DFT results

A neutral K vacancy (site 2 of 2) in K2SnHfSe4 (P2/m) (32-atom cell) was studied in SCAN, where its calculated max. energy gap near EF equals 0.357 eV and its calculated E_gap (HOMO-LUMO) equals 0.000 eV.
Within r2SCAN+rVV10, a neutral vacant arsenic site (site 2 of 4) in rhombohedral Ga₂AlAs₃ (R3, No. 146) (supercell size: 48 atoms) is found to have a calculated max. energy gap near EF of 0.654 eV and a calculated E_gap (HOMO-LUMO) of 0.000 eV.
When GaS (3-layer polytype, R-3m) is measured, the band gap is 2.55 eV (film, room-temperature photoluminescence). Si substituting for S in GaS (R-3m) (1 in 14) was studied in DD-r2SCANH (remark: doubtful), where its calculated max. energy gap near EF equals 1.327 eV.
Mg2Cd4SSe5 (Pm) was studied in GW (G₀W₀@r2SCAN), where its calculated max. energy gap near EF equals 2.118 eV and its calculated E_gap (HOMO-LUMO) equals 2.118 eV.
A neutral vacant selenium site (next to 1 Cd and 3 Hg) in trigonal Cd₅HgS₃Se₃ (P3m1, No. 156) (supercell size: 48 atoms) was studied in HISS+SOC (remark: doubtful: the k-points may have missed a band edge, or a crossing of bands), where its calculated max. energy gap near EF equals 1.297 eV and its calculated E_gap (HOMO-LUMO) equals 1.297 eV.
When Li2O (Fm-3m) is measured, the band gap is 8.0 eV (single crystal). Within PBEsol+SOC, tetragonal dilithium oxide (Li₂O) (P4₂/mnm, No. 136) is found to have a calculated max. energy gap near EF of 3.526 eV and a calculated E_gap (HOMO-LUMO) of 3.526 eV.
Experimentally, CdSiP2 (I-42d) has a band gap of 2.2 eV. chalcopyrite cadmium silicon diphosphide was studied in HSEsol, where its calculated max. energy gap near EF equals 1.895 eV and its calculated E_gap (HOMO-LUMO) equals 1.895 eV.
As measured, undoped SnSe (orthorhombic (GeS-type, Pnma)) has a band gap of 0.99 eV (single crystal, 20 K, x-polarised optical absorption). Within r2SCAN+rVV10, Cl substituting for Se in α-SnSe (Pnma) (6.25% Cl) is found to have a calculated max. energy gap near EF of 0.523 eV and a calculated E_gap (HOMO-LUMO) of 0.000 eV.
Te substituting for Se in CsHSe (R3m) (1 in 16) was studied in sX-LDA, where its calculated max. energy gap near EF equals 3.168 eV and its calculated E_gap (HOMO-LUMO) equals 3.168 eV.
Within PBEsol, a sheet of CoC₄N₂H₄Cl₂ (remark: doubtful) is found to have a calculated max. energy gap near EF of 0.561 eV.
In the lab, undoped NiWO4 (wolframite, P2/c) shows a band gap of 2.97 eV. Tungsten-site titanium in monoclinic nickel tungsten oxide (NiWO₄) (P2/c, No. 13) (1-in-4 replacement) was studied in HSE12s (remark: not the ground state; doubtful), where its calculated max. energy gap near EF equals 2.656 eV.
monoclinic Ag₂SiTe₃ (P2₁/c, No. 14) was studied in RS-DDH, where its calculated max. energy gap near EF equals 0.803 eV and its calculated E_gap (HOMO-LUMO) equals 0.803 eV.
Within PBEsol, a neutral Cd-on-Hg antisite (site 2 of 2) in CdHg2Zn3Te6 (Cm) (36-atom cell) is found to have a calculated max. energy gap near EF of 0.387 eV and a calculated E_gap (HOMO-LUMO) of 0.387 eV.
Within PBEsol, a neutral H interstitial in InGa5Al2N8 (C222) (32-atom cell) is found to have a calculated max. energy gap near EF of 1.714 eV and a calculated E_gap (HOMO-LUMO) of 0.000 eV.
In experiments on GaAl2N3 (alloy, P63mc), the band gap is 4.87 eV (film, optical transmittance and reflectance). Within HSE06, tetragonal GaAl₂N₃ (P4/nmm, No. 129) is found to have a calculated max. energy gap near EF of 3.804 eV and a calculated E_gap (HOMO-LUMO) of 3.804 eV.
When undoped LaScO3 (Pnma) is measured, the band gap is 6.0 eV (onset of optical conductivity). A neutral scandium antisite on the lanthanum site in monoclinic lanthanum scandium oxide (LaScO₃) (P2₁/m, No. 11) (supercell size: 30 atoms) was studied in HSE06, where its calculated max. energy gap near EF equals 5.233 eV and its calculated E_gap (HOMO-LUMO) equals 5.233 eV.